Calculated properties

Within GFN1-xTB (tight binding), Ti2Ge5C7 (R3m) (+2.4% biaxial strain in the (0001) plane, other dimensions held) is found to have an energy relative to the unstrained structure of 16.23 meV atom⁻¹ and a mean in-plane stress σ_∥ (positive = tensile) of 8.394 GPa. AlGa3AsSb3 (Pmm2) was studied in r2SCAN, where its a-axis length equals 4.262 Å, its b lattice parameter equals 8.532 Å, its lattice constant c equals 6.006 Å, its mass per unit volume equals 5.143 g/cm^3, its average nearest-neighbor distance equals 2.563 Å and its minimum first-shell coordination distance d_min of Ga equals 2.488 Å. Within PBEsol, PtLa2 (I4/mcm) (remark: without LO-TO splitting) is found to have an ω_max(Γ) of 125 cm^-1. Cr2SrC2 (I4/mmm) (+1% biaxial strain in the (001) plane, other dimensions held) was studied in vdW-DF-cx, where its calculated E_gap equals 0.00 eV. Within r2SCAN, PbSrF6 (R-3) (+6.75% shear strain between [1-100] and [11-20]) is found to have a min. optical phonon freq. at Γ (imag. as negative) of 26.21 cm^-1, a mean clamped-ion dielectric constant of 1.961 and a n_∞ (orientational average) of 1.400. Cd2ZnSTe2 (Imm2) was studied in PET-MAD-S 1.6 (machine-learned potential), where its volume equals 29.4 A^3/atom. Mg2Zn2S3Se (P3m1) (+2% uniaxial strain along [11-20], other dimensions held) was studied in PET-OMat-S (machine-learned potential), where its energy relative to the unstrained structure equals 2.482 meV atom⁻¹ and its longitudinal stress in uniaxial tension (+) or compression (−) equals 1.728 GPa. Mg7CaSeSTe6 (Pm) was studied in r2SCAN, where its average distance d_avg from Mg to the 4 nearest atoms equals 2.736 Å and its average distance d_avg from Ca to the 4 nearest atoms equals 2.976 Å. NbLaO4 (I41/a) was studied in MACE-MPA-0 (machine-learned potential), where its volume equals 14.5 A^3/atom. Experimentally, NbLaO4 (C2/c) has a volume of 13.85 Å³/atom (diffraction). Within HSE06, Cd2RbCsP2 (P4mm) (+1.6% biaxial strain in the (001) plane) is found to have a volume of 29.7 A^3/atom. Within PBEsol, TiTe2 (Fdd2) is found to have a volume of 27.4 A^3/atom. Experimentally, TiTe2 (P-3m1) has a volume of 26.76 Å³/atom (diffraction). SrBaGe2O6 (Fm-3m) was studied in SCAN, where its volume equals 11.6 A^3/atom. Mg3NBi (Pm-3m) (at 15 GPa) was studied in PBEsol, where its volume equals 14.7 A^3/atom. Within mBEEF, Cu2VS4 (P-42m) (+2.4% biaxial strain in the (001) plane, other dimensions held) is found to have a density of electronic states g(E) within roughly 0.2 eV on either side of the Fermi level of 0.821 states/eV per atom. Within PBEsol, Sc2MoB6 (P6/mmm) is found to have an E_form of -0.85 eV atom⁻¹. MoWN (Imma) was studied in PBEsol, where its calculated E_gap equals 0.00 eV. Within r²SCAN+SOC, ScLuN2 (P3m1) is found to have a volume of 12.3 A^3/atom. Within r²SCAN+D3(BJ), PbZr2GeS6Se2 (Cm) (+0.5% biaxial strain in the (100) plane) is found to have an energy relative to the unstrained structure of 0.309 meV atom⁻¹ and a mean in-plane stress σ_∥ (positive = tensile) of 0.426 GPa. Ti3Si5 (P-62m) was studied in MS0, where its E_form equals -0.23 eV atom⁻¹. PdSbAs (Pmn21) (-0.8% biaxial strain in the (001) plane) was studied in r2SCAN (remark: without LO-TO splitting), where its ω_max(Γ) equals 226 cm^-1. Within LDA, ZnCu2Br4 (P-42m) (at 4.5 GPa) is found to have a calculated E_gap of 1.10 eV. Within PBEsol, RhNaS2 (P-3m1) is found to have a bulk modulus K of 74 GPa. Hg3PbTeSe3 (Cm) was studied in PBEsol, where its E_form equals -0.19 eV atom⁻¹. Within PBEsol, W3HfTa2 (Cmmm) is found to have a density of electronic states g(E) within roughly 0.2 eV on either side of the Fermi level of 0.943 states/eV per atom, a Voigt–Reuss–Hill shear modulus of 72.20 GPa, an aggregate Young's modulus Y (VRH) of 196.4 GPa, an intraband plasma frequency ω_p (isotropic average) of 7.266 eV, a product of resistivity and electron mean free path, averaged over directions of 6.249 10⁻¹⁶ Ω m² and a polycrystalline Poisson's ratio ν (Hill average) of 0.360.